Computed values

With r2SCAN+rVV10, we obtain for KTh2ONF4 [I-4m2, tetragonal] a mean atomic volume of 15.9 A^3/atom.

With r2SCAN, we obtain for CuZn2AlTe4 [I-42m] a bulk elastic modulus of 53 GPa.

With r2SCAN+rVV10, we obtain for AgMgAlS3 [C2221, orthorhombic] a shear modulus of 18 GPa and a Young's modulus E of 49 GPa.

With r2SCAN+rVV10, we obtain for IrSbI [P-3m1, trigonal] a density of 8.96 g/cm³, an E_hull (compound itself excluded from the hull) of 138 meV atom⁻¹ and a cohesive energy of 4.12 eV/atom.

Calculations on BaTi15C12O6 [P-31m] (element: Ba) with a learned potential, harmonic, on a structure that the potential relaxed and DFT didn't yield a wavenumber of the lowest-lying q = 0 optical phonon computed with an ML potential (negative for an unstable mode) of 66 cm^-1, a maximum phonon frequency at Γ from a machine-learned interatomic potential (no NAC) of 756 cm^-1, a lowest cell-doubling zone-boundary phonon frequency (MLIP, imaginary modes shown as negative) of 26 cm^-1, a largest imaginary phonon frequency from a machine-learning potential (given as negative, 0 if none) of 0 cm^-1, a phonon ω_max (MLIP) of 756 cm^-1 and an average vibrational frequency calculated with a machine-learned force field of 432 cm^-1.

Calculations on Mn3Fe8Si5 [Pm-3m, cubic] with r2SCAN yield a net magnetization of 0.00 Bohr magnetons per atom.

Calculations on Mn3InB [Pm-3m] with r2SCAN yield a net magnetization of 2.01 Bohr magnetons per atom.

Calculations on LiIn5Se4S4 [P-42m, tetragonal] with HSE06 with spin-orbit coupling yield a HSE06 direct–fundamental gap difference including SOC of 0.00 eV and a HSE06 band gap reduction due to spin-orbit coupling of 0.08 eV.

With r2SCAN, we obtain for MgVO2 [P2/c, monoclinic] a net magnetization of 0.00 Bohr magnetons per atom.

With G0W0@r2SCAN (with r2SCAN's spin-orbit coupling added), we obtain for PbAs2O6 [P-31m, trigonal] a computed E_g^dir (G0W0+SOC) of 4.94 eV and a computed energy of the minimum direct gap above E_g in G₀W₀ with SO coupling of 0.43 eV.

Calculations on Cu3Al7O12 [P-31m, trigonal] with r2SCAN (remark: or more) yield a hole effective mass in the heaviest direction of 50 m0.

With r2SCAN+rVV10, we obtain for CsHf2As3 [P-3m1, trigonal] a density of 7.84 g/cm³, an E_hull (compound itself excluded from the hull) of -12 meV atom⁻¹, a cohesive energy of 4.89 eV/atom and a DOS(E_F) of 0.20 per eV per atom.

With r2SCAN, we obtain for LaB6 (lanthanum hexaboride) [Pm-3m, cubic] a shear modulus of 140 GPa and a Young's modulus E of 334 GPa. In the lab, it shows a Young's modulus of 479 GPa (CaB6 type).

Calculations on SiP [R3m] with r2SCAN yield a computed E_g (direct) of 2.32 eV. When SiP (Cmc21) is measured, the band gap is 1.71 eV.

With r2SCAN, we obtain for a neutral vacancy on the Y sublattice (V_Y) in CaY7Ag2GeSi6As3 [Cm, monoclinic] (under yttrium-rich conditions) a ΔE_f of 4.71 eV.

Calculations on Y3IrSn2 [Pnma, orthorhombic] with r2SCAN yield a net magnetization of 0.03 Bohr magnetons per atom.